Calculated properties

1. Hf3Fe4Ge4 (space group Immm): r2SCAN calculated density 10.28 g/cm3, E_coh 5.25 eV per atom, total DOS at the Fermi energy 0.41 per eV per atom
2. orthorhombic NbTmSr₂O₆ (space group Imm2): HSE06 formation energy -3.19 eV per atom
3. orthorhombic Ru₂Gd₃Si₃ (space group Cmcm): r2SCAN magnetic moment per atom 0.00 μB/atom
4. triclinic AuTeBr₇ (space group P1̄): r2SCAN+rVV10 computed E_g 1.46 eV
5. Co2P (space group Pnma): r2SCAN+rVV10 computed E_g 0.00 eV
6. monoclinic KIOF₄ (space group P2₁/m): r2SCAN average volume per atom 19.9 Å^3/atom
7. rhombohedral PbCa₂Cl₆ (space group R3̄m): r2SCAN+rVV10 calculated density 3.23 g/cm3, energy above the convex hull of competing phases 59 meV/atom, E_coh 4.01 eV per atom
8. hexagonal HgKP (space group P6̄m2): HSEsol formation energy -0.34 eV per atom
9. RhSCl (space group P-3m1): r2SCAN+D4 magnetic moment per atom 0.00 μB/atom
10. tetragonal RaNa₂As₂ (space group I4/mmm): HSE06 magnetic moment per atom 0.00 μB/atom
11. monoclinic H₅O₂Cl (space group P2/m): optB86b-vdW average volume per atom 11.4 Å^3/atom; vs experimental value: H5O2Cl (P21/c): volume = 9.90 Å³/atom (diffraction)
12. hexagonal Be₄RuSc (space group P6̄m2), no spin: r2SCAN formation energy -0.23 eV per atom
13. rhombohedral PbNaF₃ (space group R3c), compare: mixture: RPBE DFT-RPBE band gap energy E_g 4.40 eV
14. NiCr2O4 (space group I41/amd): r2SCAN+U magnetic moment per atom 0.14 μB/atom; vs experimental value: saturation moment per atom = 0.04286 μB (distorted spinel, powder, magnetization)
15. chalcopyrite silver gallium selenide: HSE06 HSE06 band gap 1.44 eV; vs experimental value: band gap = 1.85 eV (chalcopyrite)
16. tetragonal V₅Cs₂O₁₃ (space group I4mm): r2SCAN formation energy -2.57 eV per atom
17. orthorhombic NaAs₂F₇ (space group Imm2): r2SCAN, on the structure from r2SCAN+rVV10, of the electrons alone, at long wavelengths refractive index from the r2SCAN meta-GGA 1.558, birefringence Δn (r2SCAN) 0.133
18. orthorhombic Pt₃AgO₆ (space group Cmmm): r2SCAN (remark: the magnetic order is undecided) largest local moment 0.24 μB, magnetisation μ_0M 0.07 T, magnitude of the spin polarization at the Fermi level 31 %, energetic preference for ferromagnetism over the lowest-lying alternative ordering 0.3 meV per magnetic atom
19. rhombohedral Cd₂LaKS₄ (space group R3̄m): r2SCAN+rVV10 average volume per atom 26.9 Å^3/atom
20. SrCaVO4 (space group P4/nmm): r2SCAN+U largest local moment 0.75 μB, magnetisation μ_0M 0.00 T, energetic preference for ferromagnetism over the lowest-lying alternative ordering -71 meV per magnetic atom
21. tetragonal Hg₂GeSe₄ (space group I4̄): r2SCAN+rVV10 negative of the reaction energy for O₂ uptake 4.71 eV per molecule, first-step O₂ uptake by mass 4.1 %
22. MnNiGe (space group P4/nmm): r2SCAN largest local moment 3.53 μB, magnetisation μ_0M 0.92 T, magnitude of the spin polarization at the Fermi level 2 %, energetic preference for ferromagnetism over the lowest-lying alternative ordering 4 meV per magnetic atom
23. Hf2Ni3Si (space group P63/mmc): r2SCAN formation energy -0.66 eV per atom
24. orthorhombic BeCaNF (space group I2₁2₁2₁): r2SCANh computed E_g 4.07 eV
25. Ag2CdSe2 (space group P-3m1): r2SCAN+rVV10 average volume per atom 21.7 Å^3/atom
26. tetragonal WTaS (space group P4/nmm): r2SCAN+rVV10 average volume per atom 17.1 Å^3/atom
27. tetragonal VNi₂O₄F (space group I4₁/amd): r2SCAN+U largest local moment 1.69 μB, magnetisation μ_0M 0.00 T, energetic preference for ferromagnetism over the lowest-lying alternative ordering -16.1 meV per magnetic atom
28. tetragonal lanthanum aluminum germanide (LaAlGe) (space group I4₁md): PBEsol formation energy -0.74 eV per atom
29. Ca2PdPt2Be (space group C2/m): PBEsol formation energy -0.79 eV per atom
30. monoclinic FeCrB₈ (space group P2₁/c): PBE magnetic moment per atom 0.00 μB/atom
31. hexagonal Ga₂Gd (space group P6/mmm): r2SCAN magnetic moment per atom 0.00 μB/atom
32. tetragonal ordered Mg₀.₂₅Cd₀.₇₅Se (space group I4̄2m): DD-r2SCANH with spin-orbit coupling computed E_g 2.41 eV